Simulation summary

When niningerite (MgS) (uniaxial strain ε = +1.5% along [110]) is calculated with GW (G0W0 from PBEsol), the theoretical electronic band gap is 4.0 eV. When SiGeO₄ [Cmmm] is calculated with DFT (PBEsol), the theoretical electronic band gap is 3.1 eV. When niobium zirconium titanium nitride (NbZr₂TiN₄) [P4/mmm] is calculated with PW91, the theoretical electronic band gap is 0.0 eV. We ran DFT-LDA on yttrium carbide (Y₂C) [R3̄m] (ε_biax = +4.5% in the (0001) plane, all other strains zero) and found that its theoretical electronic band gap is 0.0 eV. When unstrained Y2C (R-3m) is measured, the band gap is 0 eV (metallic, no gap). When Ga₂AlP₂Sb [Cm] is calculated with vdW-DF, the theoretical electronic band gap is 0.6 eV. We ran GW (G0W0 from PBE) on CsAu [Pm-3m] (+2.4% biaxial strain in the (110) plane) and found that its theoretical electronic band gap is 1.9 eV. When unstrained CsAu (Pm-3m) is measured, the optical gap is 2.5 eV (strong excitonic absorption threshold, weaker absorption at lower energies, optical absorption). We ran DFT (PBE) on rock-salt SrSe [Fm-3m] (-0.8% uniaxial strain along [110]) and found that its theoretical electronic band gap is 2.1 eV. Experiment gives unstrained SrSe (NaCl type, Fm-3m) a band gap of 3.81 eV (single crystal, 2 K, indirect, X conduction band to Gamma valence band). We ran PBE+rVV10L on HfVWC2 [R3m] and found that its theoretical electronic band gap is 0.0 eV. We ran GW (G0W0 from PBE) on gamma-CuBr and found that its theoretical electronic band gap is 1.3 eV. Experiment gives it a band gap of 2.94 eV (cubic, 293 K). We ran r2SCAN meta-GGA on α-Zr [P6₃/mmc] (at 1.5 GPa) and found that its theoretical electronic band gap is 0.0 eV. Experimentally, Zr (P63/mmc) at ambient pressure has a band gap of 0 eV (a metal, no gap). We ran GW (G0W0 from PBE) on Li2O [Fm-3m] and found that its theoretical electronic band gap is 7.4 eV. Measurements on it find a band gap of 8.0 eV. When scandium aluminum nitride (ScAlN₂) [P4̄m2] (ε_biax = +0.75% in the (100) plane) is calculated with DFT (PBE), the theoretical electronic band gap is 2.2 eV. When CuAl2 [Cmcm] is calculated with DFT-LDA, the theoretical electronic band gap is 0.0 eV. Experiment gives CuAl2 (CuAl2 type, I4/mcm) a band gap of 0 eV (a metal, no gap). We ran DFT (PBEsol) on intermetallic LuAu₂ [I4/mmm] and found that its theoretical electronic band gap is 0.0 eV. We ran HSE06@PBE on zinc-blende ZnSe [F-43m] and found that its theoretical electronic band gap is 2.4 eV. Experimentally, it has a band gap of 2.6 eV (cubic). We ran DFT (PBEsol) on NaHF₂ [I4/mcm] (remark: doubtful) and found that its theoretical electronic band gap is 6.8 eV. We ran GW (G0W0 from PBE) on Al₂SbP [P4̄m2] and found that its theoretical electronic band gap is 1.1 eV. We ran HSE06@PBE on β-Li₃Sb (+1.6% strain along [110], no Poisson relaxation) and found that its theoretical electronic band gap is 1.1 eV. Measurements on unstrained Li3Sb (β, Fm-3m) find a band gap of 1.25 eV. When L12 TaCo3 [Pm-3m] (-1% uniaxial strain along [001]) is calculated with DFT-LDA, the theoretical electronic band gap is 0.0 eV. We ran DFT (PBEsol) on MgZn3S4 [P-43m] and found that its theoretical electronic band gap is 2.3 eV. Experimentally, Zn0.75Mg0.25S (alloy, P63mc) has a band gap of 3.95 eV (film, 300 K, optical transmission). We ran DFT (PBE) on α-AlF3 [R-3c] and found that its theoretical electronic band gap is 7.4 eV. When it is measured, the band gap is 11.0 eV (approximate value). We ran PBE+SOC on intermetallic Ta₃Ag [Pm3̄m] and found that its theoretical electronic band gap is 0.0 eV. We ran GW (G0W0 from PBE) on c-BN (at 10 GPa) and found that its theoretical electronic band gap is 6.1 eV. Experiment gives BN (zincblende, F-43m) at ambient pressure a band gap of 6.4 eV (300 K). When wurtzite GeC [P63mc] is calculated with GW (G0W0 from PBE), the theoretical electronic band gap is 3.1 eV.